crystal; symmetry; case; experiment; functional; calculated band gap [eV]
copper gallium aluminum oxide (Cu₂GaAlO₄); Pnnm; -; CuAl0.5Ga0.5O2 (alloy, R-3m): band gap 2.84 eV (optical absorption); HSEsol; 2.98
W2S3Se; Cm; sheet, 2 layers; -; HSE06@PBE; 1.87
FeB-type HfSi; -; -; -; AM05; 0.00
Ni-Cu compound NiCu₆; -; thin (001)-oriented layer, approximately 8 Å thick, {311} in cubic notation, with silver replacing the outermost copper; -; DFT (PBEsol); 0.00
zinc-blende GaN; F4̄3m; -; band gap 3.23 eV (β, 300 K, direct); rSCAN; 2.35
titanium silicide (TiSi); -; thin (100)-oriented layer, thickness t ≈ 10 Å; -; PW91; 0.00
Cd₂HgSTe₂; Imm2; (010) surface plane, 4.5 Å thick film; -; DFT (PBEsol); 1.16
ZrSn₃Se₂S₆; C2/m; -; -; hybrid DFT (HSE06); 1.23
pyrite-type PtBi2; Pa-3; (001) surface, 13.4 Å film; bulk PtBi2 (β, Pa-3): band gap 0 eV (a metal, no gap); rev-vdW-DF2; 0.00
Na2LiN3O6; Imm2; -; -; HSE06@PBE; 4.18
rh-In₂O₃; -; (0001) surface plane, 9.8 Å thick film; bulk In2O3 (corundum (α), R-3c): optical gap 3.7 eV; DFT (r2SCAN); 1.96
MoSSe; P6₃mc; two-dimensional crystal, 3 ML; MoSSe (P3m1): optical gap 1.78 eV (film, 1 layer, 0 K, photoluminescence of the neutral exciton); HSE06@PBE; 0.76
Ge₂N₂O; Cmc2₁; (010) surface plane, 11.6 Å thick film; -; GLLB-SC; 3.49
barium strontium titanium oxide (BaSrTi₂O₆); I4mm; -; Ba0.5Sr0.5TiO3 (alloy, Pm-3m): optical gap 3.05 eV (film, spin-coated at 5500 rpm on Si(100), annealed 850 C, reflectance Tauc plot); DFT (PBEsol); 1.81
HgSe; P3221; (10-10) surface, 12.4 Å film; bulk HgSe (F-43m): band gap 0.0 eV (zero-gap material); SCAN; 1.57
aluminum hydride (AlH₃); Pnnm; -; AlH3 (R-3c): optical gap 3.72 eV (powder, UV-vis diffuse reflectance absorption edge); DFT (PBEsol); 3.00
SnGeO₄; P2/c; (001) surface plane, 5.1 Å thick film; -; hybrid DFT (HSE06); 4.30
layered LiMoO2; R-3m; -; -; revPBE; 0.00
K₂ClBr; R3̄m; -; -; hybrid DFT (HSE06); 6.14
hafnium titanium niobium nitride (HfTiNbN₃); I4mm; -; -; RPBE; 0.00
Hf3ZrSe6S2; -; sheet; -; DFT (PBEsol); 0.58
cubic BaZrO₃; -; -; band gap 5.0 eV (perovskite, powder, optical spectroscopy); DFT-LDA; 3.14
Al6C3SeS2; -; (10-10) film, about 10 Å thick ({11-20} on the underlying hexagonal axes), with In for the outermost Al; -; HSE06@PBE; 1.72
BiSbS3; R3m; sheet, 1 layer; -; GLLB-SC; 1.78